- hexagonal Au2PbGa2 (P6_3/mmc): DFT-r2SCAN (remark: doubtful) Debye temperature from elastic constants 142.0 K
- BeCd3S4 (I-42m): DFT-r2SCAN Debye temperature from elastic constants 279.5 K
- triclinic CoNi2Al8 (P-1): DFT-PBEsol (remark: doubtful: it relaxed to a cell whose proportions differ from the given one's by over 8%) Debye temperature from elastic constants 504.7 K
- monoclinic Ti2ZrMoC4 (C2/m): DFT-r2SCAN Debye temperature from elastic constants 821.1 K
- orthorhombic Ca2CdO3 (Immm), on the lattice of Ca2MgO3: DFT-PBEsol Debye temperature from elastic constants 554.5 K
- rhombohedral TaCu (R-3m): PET-MAD-S 1.6 (machine-learned potential) Debye temperature from elastic constants 222.2 K
- monoclinic Ba2LaNbO6 (C2/m): DFT-PBEsol Debye temperature from elastic constants 347.4 K
- tetragonal CsLiZnTe2 (I-4m2): DFT-r2SCAN Debye temperature from elastic constants 181.6 K
- CrTa4VB6 (P2/m): DFT-r2SCAN Debye temperature from elastic constants 570.1 K
- SnSi8C (R3m): DFT-PBEsol Debye temperature from elastic constants 466.2 K
- Ba3SiAlSn2 (Imm2), on the lattice of Ba3GaAlSn2: DFT-PBEsol Debye temperature from elastic constants 207.7 K
- monoclinic ZnPb2S2Se (C2): vdW-DF2 Debye temperature from elastic constants 167.7 K
- Mg4La2PtLi (Amm2): DFT-r2SCAN Debye temperature from elastic constants 242.7 K
- orthorhombic Cd2MnPN4 (Amm2), on the lattice of Zn2MnPN4: DFT-r2SCAN Debye temperature from elastic constants 348.9 K
- CoPd2 (Immm): DFT-PBEsol Debye temperature from elastic constants 386.6 K
- monoclinic La4BiSbSe2 (P2/m): DFT-PBEsol Debye temperature from elastic constants 232.4 K
- Ti2PtNiGe2 (R3m): DFT-r2SCAN Debye temperature from elastic constants 394.2 K
- orthorhombic In2Al3PAs4 (Imm2): MACE-MPA-0+D3(BJ) (machine-learned potential) Debye temperature from elastic constants 300.6 K
- orthorhombic PbZn2O3 (Immm): DFT-r2SCAN Debye temperature from elastic constants 347.6 K
- trigonal SrCa2As2 (P-3m1): DFT-r2SCAN Debye temperature from elastic constants 274.6 K
- orthorhombic BaZn2 (Imma): DFT-r2SCAN Debye temperature from elastic constants 142.3 K
- tetragonal ScMnGe (I4/mmm): SevenNet-l3i5 (machine-learned potential) Debye temperature from elastic constants 376.9 K
- trigonal Cd5HgSSe5 (P3m1): DFT-PBEsol Debye temperature from elastic constants 175.8 K
- monoclinic Ba2PbWO6 (C2/m): DFT-r2SCAN Debye temperature from elastic constants 259.5 K
- SrZrTeO6 (P312): DFT-r2SCAN Debye temperature from elastic constants 404.3 K
- tetragonal RbNaPo (P4/nmm): DFT-PBEsol Debye temperature from elastic constants 128.8 K
- YLuLa2O6 (P-3m1): SG4 Debye temperature from elastic constants 291.9 K
- Ni3In (I4/mmm): DFT-PBEsol Debye temperature from elastic constants 355.2 K [measured: Ni3In (P63/mmc): Debye temperature = 297 K (single crystal, calorimetric, low-temperature specific heat)]
- trigonal Al3B3Sb4As2 (P3m1): DFT-HSE06 Debye temperature from elastic constants 377.3 K
- tetragonal Fe2Al3 (I4/mmm): DFT-PBEsol Debye temperature from elastic constants 642.3 K
- monoclinic Cs2PtIClBr2 (Pm): DFT-HSE06 Debye temperature from elastic constants 101.0 K
- trigonal SrPbTeO6 (P312): DFT-r2SCAN Debye temperature from elastic constants 344.3 K